Computed values

| crystal | symmetry | system | method | remark | result | experiment |
|---|---|---|---|---|---|---|
| Ga₂AlN₃ | Cmc2₁, No. 36 | -2.4% biaxial strain in the (001) plane | PBE+D3(BJ) | - | calculated band gap 2.74 eV | Ga2AlN3 (alloy, P63mc): band gap 4.09 eV (film, photoluminescence peak) |
| PbSi₇C₅Ge₃ | Pm, No. 6 | - | PET-OMat-S (machine-learned potential) | doubtful: the cell isn't fully relaxed | lowest optical phonon at the zone centre (negative if imaginary) -117.9 cm⁻¹ | - |
| AlBNSb | R3m, No. 160 | - | r2SCAN meta-GGA | - | lowest optical phonon at the zone centre (negative if imaginary) 89.69 cm⁻¹ | - |
| LaCdGe | P6̄m2, No. 187 | - | PBEsol+SOC | - | density of states within about 0.2 eV of the Fermi level 0.643 states/eV per atom; mean Fermi velocity 3.881 10⁵ m/s | - |
| Zn2GeSiN4 | Pc | - | r2SCAN+D3(BJ) | doubtful: it includes the strain energy of another functional's geometry | energy of formation -0.68 eV per atom | - |
| NbWMo₂S₈ | Pmm2, No. 25 | - | GFN1-xTB (tight binding) | doubtful: it relaxed to a cell whose proportions differ from the given one's by over 8% | lowest optical phonon at the zone centre (negative if imaginary) 19.54 cm⁻¹ | - |
| ordered In₀.₅Ga₀.₅S | Pm, No. 6 | - | DFT-LDA | - | calculated smallest direct gap 0.824 eV | - |
| W3MoSe2Te6 | Pm | -0.5% biaxial strain in the (001) plane | PBE+D3(BJ) | - | longest distance from Te to its first shell of neighbours 2.813 Å; strain normal to the (001) plane 0.652 % | - |
| Se | Pmma, No. 51 | +2.4% biaxial strain in the (100) plane | DFT (PBEsol) | - | calculated band gap 0.00 eV | unstrained Se (hexagonal (grey, metallic), P3121): band gap 1.79 eV (300 K) |
| SnGeBi₂Te₅ | R3m, No. 160 | - | rev-vdW-DF2 | - | calculated smallest direct gap 0.379 eV | - |
| MgNi2Zn | Fm-3m | - | DFT-LDA | - | calculated band gap 0.00 eV | - |
| ZrVS₂Se₂ | Pm, No. 6 | - | PBE+D3(BJ) | - | shortest distance from Se to its first shell of neighbours 2.533 Å; longest distance from Se to its first shell of neighbours 2.670 Å | - |
| CaCrO₄ | I4₁/amd, No. 141 | +0.75% biaxial strain in the (001) plane | DFT (PBE) | - | static permittivity 9.0 | - |
| NbAs | I4₁md, No. 109 | -2% biaxial strain in the (001) plane | DFT (PBEsol) | - | energy relative to the unstrained cell 13.91 meV/atom; mean in-plane stress, positive in tension -6.471 GPa | - |
| ZrTi3O8 | P2 | +1.6% uniaxial strain along [001], other dimensions held | MACE-MPA-0 (machine-learned potential) | - | energy relative to the unstrained cell 2.771 meV/atom; uniaxial stress, positive in tension 4.934 GPa | - |
| ordered Fe₂Sb₀.₅P₀.₅ | P4mm, No. 99 | on the lattice of Fe4AsP | DFT (PBE) | - | mean distance to the nearest neighbour 2.269 Å; mean distance from the Sb site to its 9 nearest neighbours 2.501 Å | - |